Compound & Space group & System & Method & Remark & Result & lab value \\
\hline
Mo & Fm-3m & - & PET-OMat-S (machine-learned potential) & doubtful: the cell is unstable against strain in DFT & stiffness matrix element C11 136.1 GPa; stiffness matrix element C12 280.6 GPa; stiffness matrix element C44 -14.20 GPa & - \\
CdI2-type HfSe$_{2}$ & - & +3% equibiaxial strain in (0001) & GW (G0W0@PBE) & - & theoretical E$_{g}$^dir 1.941 eV & unstrained HfSe2 (1T, P-3m1): smallest direct gap = 2.02 eV (reflectivity) \\
Zr2Rh4AlSb & R-3m & +1% biaxial strain in the (0001) plane & MACE-MPA-0 (machine-learned potential) & - & volume 17 A^3/atom & - \\
rhombohedral TiNbCN & R3m & - & r²SCAN+rVV10 & doubtful: it includes the strain energy of another functional's geometry & formation enthalpy -1.2 eV atom⁻¹ & - \\